{"compound": "HfZrSe4", "space_group": "R-3m", "method": "PBEsol", "volume [Å³/atom]": 21.1}
{"compound": "trigonal InGa2NAs2", "space_group": "P3m1, trigonal", "method": "PET-OMAD-S (machine-learned potential)", "volume [Å³/atom]": 20.3}
{"compound": "trigonal Al5InN6", "space_group": "P31m, trigonal", "system": "-1.5% biaxial strain in the (0001) plane", "method": "PBEsol+D3(BJ)", "volume [Å³/atom]": 10.8}
{"compound": "trigonal ZrSiC2", "space_group": "P3m1, trigonal", "method": "PBE", "volume [Å³/atom]": 13.4}
{"compound": "cubic GeTi2O4", "space_group": "Fd-3m, cubic", "method": "SevenNet-l3i5 (machine-learned potential)", "volume [Å³/atom]": 12.3}
{"compound": "trigonal CdHgSTe", "space_group": "P3m1, trigonal", "system": "-1% biaxial strain in the (0001) plane", "method": "vdW-DF-C09", "volume [Å³/atom]": 29.6}
{"compound": "Ba2ZrTiO6", "space_group": "Pmm2", "method": "MACE-MPA-0+D3(BJ) (machine-learned potential)", "volume [Å³/atom]": 14.2}
{"compound": "orthorhombic TaMoSe4", "space_group": "Pmmn, orthorhombic", "system": "-1.5% biaxial strain in the (010) plane", "method": "PBE+D3(BJ)", "volume [Å³/atom]": 20.0}
{"compound": "orthorhombic TiVCo2Si2", "space_group": "Pmn2_1, orthorhombic", "system": "+1.5% biaxial strain in the (001) plane", "method": "PBE", "volume [Å³/atom]": 12.8}
{"compound": "monoclinic Ga4Al2P5Sb", "space_group": "Cm, monoclinic", "system": "+1.6% biaxial strain in the (010) plane", "method": "PBEsol", "volume [Å³/atom]": 22.0}
{"compound": "tetragonal CsS2", "space_group": "I4/mmm, tetragonal", "method": "LDA", "volume [Å³/atom]": 31.2}
{"compound": "tetragonal Fe8Pt4Sn4Si", "space_group": "I4/m, tetragonal", "method": "PBE", "volume [Å³/atom]": 15.3}
{"compound": "monoclinic cobalt tantalate", "space_group": "C2/m, monoclinic", "system": "-1.6% biaxial strain in the (001) plane", "method": "PBEsol", "volume [Å³/atom]": 11.8, "lab value": "unstrained CoTa2O6 (P42/mnm): volume 11.43 Å³/atom (diffraction)"}
{"compound": "Ni3Cu3In2", "space_group": "R3m", "system": "at 3 GPa", "method": "r²SCAN", "volume [Å³/atom]": 13.0}
{"compound": "LiH", "space_group": "Fm-3m", "system": "-1.2% biaxial strain in the (111) plane", "method": "MACE-MPA-0 (machine-learned potential)", "volume [Å³/atom]": 7.8, "lab value": "unstrained LiH (Fm-3m): volume 8.16 Å³/atom (diffraction)"}
{"compound": "monoclinic K4ZnHgCl8", "space_group": "Pm, monoclinic", "method": "PBEsol", "volume [Å³/atom]": 29.5}
{"compound": "monoclinic Sr2CoSbO6", "space_group": "C2/m, monoclinic", "method": "PBE+U", "volume [Å³/atom]": 12.8}
{"compound": "Fe6Co5Ni", "space_group": "Cmmm", "system": "+2% biaxial strain in the (100) plane", "method": "PET-OMat-S (machine-learned potential)", "volume [Å³/atom]": 11.6}
{"compound": "orthorhombic Ga2AlP2Sb", "space_group": "Imm2, orthorhombic", "method": "LDA", "volume [Å³/atom]": 22.3}
{"compound": "B2 MgAu", "method": "PET-OMat-S (machine-learned potential)", "volume [Å³/atom]": 18.0, "lab value": "volume 17.48 Å³/atom (diffraction)"}
{"compound": "cubic tungsten carbide", "system": "-0.5% biaxial strain in the (110) plane", "method": "PBEsol", "volume [Å³/atom]": 10.2, "lab value": "unstrained WC (P-6m2): volume 10.32 Å³/atom (diffraction)"}
{"compound": "monoclinic CdCrSi", "space_group": "C2, monoclinic", "method": "SevenNet-l3i5 (machine-learned potential)", "volume [Å³/atom]": 17.5}
{"compound": "VSnSe4", "space_group": "P-3m1", "system": "+2% uniaxial strain along [11-20]", "method": "PBE+D3(BJ)", "volume [Å³/atom]": 22.6}
{"compound": "monoclinic LaLuTaNbO8", "space_group": "P2, monoclinic", "system": "-2% biaxial strain in the (010) plane", "method": "r²SCAN", "volume [Å³/atom]": 12.6}
{"compound": "hexagonal Hf5CuSn3", "space_group": "P6_3/mcm, hexagonal", "system": "+2% biaxial strain in the (0001) plane", "method": "SevenNet-0 (machine-learned potential)", "volume [Å³/atom]": 21.1}
{"compound": "Hf3TiO8", "space_group": "P-4m2", "method": "r²SCAN+SOC", "volume [Å³/atom]": 10.8}
{"compound": "cubic AgAl5S8", "space_group": "F-43m, cubic", "system": "at 9 GPa", "method": "PBE+D3(BJ)", "volume [Å³/atom]": 16.8}
{"compound": "hexagonal Ca2Sc2CAs2", "space_group": "P-6m2, hexagonal", "system": "+3.6% uniaxial strain along [0001]", "method": "PBE", "volume [Å³/atom]": 23.9}
{"compound": "monoclinic Y2GeSiO7", "space_group": "Pm, monoclinic", "system": "-1% biaxial strain in the (001) plane", "method": "MACE-MPA-0 (machine-learned potential)", "volume [Å³/atom]": 13.7}
{"compound": "monoclinic TaTiPd2Si4", "space_group": "Pm, monoclinic", "system": "at 10 GPa", "method": "MACE-MPA-0 (machine-learned potential)", "volume [Å³/atom]": 13.9}
{"compound": "tetragonal ordered CdSe0.5Te0.5", "space_group": "P-4m2, tetragonal", "method": "PBE", "volume [Å³/atom]": 32.9}
{"compound": "orthorhombic NaFe2F7", "space_group": "Cmmm, orthorhombic", "method": "PBE+U", "volume [Å³/atom]": 12.7}